DFT results

r2SCAN+rVV10 gives the (10-11) face of S (R-3) a surface energy per unit area of 0.15 J/m².

r2SCAN gives HgBeS2 (I-42d) a volume per atom of 19.2 A^3/atom.

PBEsol+DMFT at 600 K with no U on the anions, paramagnetic, at long wavelengths predicts that Mn2Sn3O8 (C2/m) has a long-wavelength index of refraction from dynamical mean-field theory of 2.04.

r2SCAN gives NaLuMgMoO6 (P2_1) an E_form of -2.79 eV/atom.

r2SCAN, with independent particles predicts that Ba4ZrNb9O18 (I4/mmm) has an extinction coefficient k of the film at 365 nm of 1.28 and a refractive index n of the film at 365 nm of 2.00.

r2SCAN, of the electrons alone, at long wavelengths predicts that chalcopyrite MgSiAs2 has a refractive index anisotropy (Δn) of 0.068 and an index of refraction of 2.943.

HSE06 gives BaSn3S4 (Pm) a calculated band gap Eg of 1.26 eV.

r2SCAN gives ScGa2 (Imma) a volume per atom of 17.7 A^3/atom. Measurements on it find a volume of 18.06 Å³/atom (diffraction).

r2SCAN+U gives double perovskite Ca2MnReO6 (P21/c) (remark: the magnetic order is undecided) a maximum local magnetic moment of 4.10 μB, a μ0M of 0.39 T, a Fermi-level spin polarization magnitude of 100 % and a magnetic energy difference ΔE = E_other − EFM (lowest-energy other order) of -48 meV per magnetic atom. When it is measured, the ordered moment is 4.35 μB (for Mn, at 2 K, by neutron diffraction, on a powder).

r2SCAN predicts that Ba3CoO5 (I4/mcm) has a volume per atom of 17.1 A^3/atom.

HSE06 gives γ-Sr3WO6 a magnetic moment of 0.00 Bohr magnetons per atom.

r2SCAN predicts that TaZn2 (P63/mmc) has a modulus of rigidity (G) of 105 GPa and a modulus of elasticity in tension of 261 GPa.

r2SCAN gives orthorhombic MgSiN2 (temperature: 300) a c-axis lattice thermal conductivity at 300 K from the Boltzmann transport equation with r2SCAN of 58.70 W/(m·K). In the lab, it shows a thermal conductivity of 21.9 W/(m K) (ceramic).

r2SCAN+U predicts that tetragonal Ba2YCu3O6 has a volumetric mass density of 6.12 g/cm^3 and a ΔE vs. competing phases of -10 meV/atom. When it is measured, the density is 6.19 g/cm³ (tetragonal oxygen-defect perovskite, single crystal, X-ray density from cell, single-crystal X-ray diffraction).

r2SCAN gives Sr2Pd3Sn5 (Ibam) a magnetic moment of 0.00 Bohr magnetons per atom.

PBEsol gives Ca5CuPb3 (P6_3/mcm) a volumetric mass density of 5.72 g/cm^3, a ΔE vs. competing phases of 76 meV/atom and a N(EF) of 0.48 per eV per atom.

an independent-particle absorption spectrum (r2SCAN, shifted to HSE06's gap) predicts that Ag2HgSiSeS3 (Cm) (gap: HSE06, wavelength: 589, thickness: 500) has a calculated absorption onset offset E_onset − Eg of 0.26 eV, a real part of the complex refractive index at 589 nm of 2.85 and a 589 nm birefringence of 0.150.

a photodiode's simulation (drift-diffusion from r2SCAN and HSE06, with an input set by hand) gives alpha-Al2O3 (wavelength: 193, thickness: 2000, diameter: 80, bias: 5, gap: HSE06, bands: semilocal, hole mobility: 3) (remark: with an input set by hand) a quantum efficiency under 193 nm illumination of 0.00 % and a η × f_3dB of 0.00 GHz.

Boltzmann equation in the hybrid HSE06, with Zn's mass set to 27 predicts that ZnAl2O4 spinel (temperature: 300, grain: 20, mass of: Zn, mass: 27.0) has a direction-averaged lattice thermal conductivity κ_lat at 300 K from the HSE06 phonon BTE with one element's atomic mass altered of 35.82 W/(m·K), a maximum directional κ_lat at T = 300 K from the phonon BTE with HSE06 force constants and an artificial mass for one element of 35.82 W/(m·K), a HSE06 Boltzmann-transport lattice thermal conductivity κl along the poorest-conducting direction at 300 K after mass substitution on one element of 35.82 W/(m·K), a ratio of maximum to minimum directional lattice thermal conductivity at 300 K from the Boltzmann transport equation with HSE06 and a modified atomic mass for one element of 1.00, a directionally averaged lattice thermal conductivity of the isotopically pure crystal at 300 K from the Boltzmann transport equation using HSE06, with an altered atomic mass for one element of 36.18 W/(m·K) and a mean frequency-normalised phonon broadening at 300 K from HSE06 Boltzmann transport with one element's atomic mass artificially changed of 0.83 %.

PBEsol gives ScCrMn (Amm2) a volume per atom of 13.8 A^3/atom.

HSE06 predicts that CaSnF6 (Fm-3m) has a calculated band gap Eg of 8.09 eV.

Boltzmann equation in the hybrid HSE06 predicts that DyTiSbO6 (P312) has a κC/(κP + κC) at 300 K (phonon BTE, HSE06) of 3.04 %, a ratio of κL along the most conductive direction to that along the least conductive at 300 K (Boltzmann transport, HSE06) of 1.21, a phonon thermal conductivity κph at 300 K in the direction of poorest heat conduction, calculated with HSE06 of 6.33 W/(m·K), an average phonon linewidth-to-frequency ratio at 300 K from the Boltzmann transport equation with HSE06 of 1.68 % and an average lattice thermal conductivity at 300 K from the Boltzmann transport equation (HSE06) of 7.22 W/(m·K).

r2SCAN gives Li2Ca2Cu15 (R-3m) a spectral bandwidth of optical hyperbolicity of 0.00 eV, a CIELAB chroma of 7, a lightness L* of 83.4, an a* (+ red, − green) of 5, a CIELAB b* of 5 and a lowest principal plasma energy of 5.10 eV.

r2SCAN+rVV10 predicts that BaZnF4 (Cmc21) has a volumetric mass density of 5.33 g/cm^3, a ΔE vs. competing phases of 7 meV/atom and an atomization energy per atom of 4.69 eV/atom.

r2SCAN predicts that Cr2TiSe4 (C2/m) has a volumetric mass density of 5.46 g/cm^3, a ΔE vs. competing phases of -3 meV/atom, an atomization energy per atom of 4.12 eV/atom and a N(EF) of 0.11 per eV per atom.

r2SCAN gives double perovskite Ba2LuIrO6 a volume per atom of 14.2 A^3/atom.

r2SCAN+U gives MgMnB2O5 (P-1) (remark: with a line 89% as strong at 1147 cm⁻¹) a wavenumber of the most intense infrared absorption band of 1400 cm-1.

r2SCAN predicts that the (001) surface of CrAl7 (Cmmm) has a surface energy per unit area of 1.09 J/m².

r2SCAN+rVV10 predicts that AgMgInTe3 (Cm) has a maximum eigenvalue of the hole effective-mass tensor of 33.66 mₑ, a splitting between the top two valence bands at the VBM of 1.13 eV, a smallest energy separation to the next band among states near the valence band maximum of 0.27 eV and a magnitude of the exchange splitting of the valence band edge of 0.00 eV.

r2SCAN predicts that the (11-1) face of BeSnAsP (Cc) (remark: may be polar) has a surface energy per unit area of 1.03 J/m².

HSE06+D3 predicts that BiScS3 (P2_1/m) (temperature: 300) has a lattice part of the thermal conductivity parallel to c at 300 K (Boltzmann transport theory, HSE06 hybrid DFT) of 1.82 W/(m·K).

r2SCAN+rVV10 gives ordered RuSe0.5S1.5 (P2_1) a phonon thermal conductivity κph in the direction where it is highest, from the Boltzmann equation with r2SCAN at 300 K of 23.49 W/(m·K).